| Crystal | Symmetry | Method | Atomic volume [Å^3/atom] | experimental value |
|---|---|---|---|---|
| HCoO2 | R-3m | r2SCAN+rVV10 | 7.5 | HCoO2 (P63/mmc): volume 7.77 Å³/atom (diffraction) |
| monoclinic InS2 | C2/m | r2SCAN+D3(BJ) | 22.7 | - |